Within BEEF-vdW, α-Bi2O3 [P21/c] is found to have a lattice constant a of 5.981 Å, a lattice constant b of 8.400 Å, a lattice constant c of 7.628 Å and a cell angle β of 112.79 degrees. As measured, Bi2O3 (P21/c) has a = 5.849, b = 8.164, c = 7.504 Å (alpha, monoclinic, 300 K, synchrotron powder XRD, on the paper's own axes). tetragonal Pb₂Pd [I4/mcm] was studied in PBE+D3, where its lattice constant a equals 6.918 Å and its lattice constant c equals 5.823 Å. In the lab, Pb2Pd (I4/mcm) shows a = 6.865, c = 5.844 Å (C16). orthorhombic RbSb [P2₁2₁2₁] was studied in r²SCANh, where its volume equals 43.2 Å³/atom. In the lab, it shows a volume of 42.17 Å³/atom (diffraction). Within r²SCAN+rVV10, rock-salt europium telluride is found to have a net moment of 3.50 μB/atom. Within vdW-DF3-opt2, EuTiO3 [Pm-3m] is found to have an elastic constant C33 of 356 GPa, an elastic constant C44 of 96.0 GPa and an elastic constant C66 of 96.0 GPa. Experimentally, it has a C44 of 116.3 GPa (cubic perovskite, single crystal, 288 K, resonant ultrasound spectroscopy). Within HISS, γ-Ge3N4 [Fd-3m] (on the r2SCAN structure) is found to have a calculated least direct gap of 4.11 eV. rhombohedral Ir₃La [R3̄m] was studied in PBE+D3, where its net moment equals 0.00 μB/atom. hexagonal Li₃N (lithium nitride) [P6/mmm] was studied in PBE+D3, where its volume equals 10.3 Å³/atom. Experimentally, it has a volume of 11.36 Å³/atom (diffraction). Within rev-vdW-DF2, orthorhombic Ga₂Ru [Fddd] is found to have a calculated band gap of 0.11 eV. Experiment gives it a band gap of 0.42 eV (thermal gap). Within PBE0, RbCaF3 [Pm-3m] is found to have an energy of formation of -3.59 eV/atom. Within r²SCAN0, rock-salt potassium fluoride is found to have a calculated band gap of 9.49 eV. As measured, it has a band gap of 11.0 eV (NaCl structure, approximate value). trigonal Zn₂EuP₂ [P3̄m1] was studied in PBE, where its lattice constant a equals 4.087 Å and its lattice constant c equals 6.861 Å. As measured, Zn2EuP2 (P-3m1) has a = 4.087, c = 7.007 Å (300 K, powder XRD). orthorhombic SnGa₂GeS₆ [Fdd2] (on the r2SCAN+rVV10 structure) was studied in DD-r²SCANH with spin-orbit coupling, where its calculated band gap equals 2.53 eV. Within RPBE, monoclinic Cs₂CO₃ (cesium carbonate) [P2₁/c] is found to have an energy of formation of -1.62 eV/atom. In experiments on Cs2CO3 (P21/c), the formation enthalpy is -271.88 kcal/mol (298 K). alpha-arsenic telluride [C2/m] was studied in PBE0, where its elastic constant C33 equals 30.0 GPa, its elastic constant C44 equals 26.2 GPa and its elastic constant C66 equals 6.6 GPa. tetragonal BiOBr [P4/nmm] was studied in MS2, where its energy of formation equals -1.15 eV/atom. In experiments on it, the formation enthalpy is -297 kJ/mol.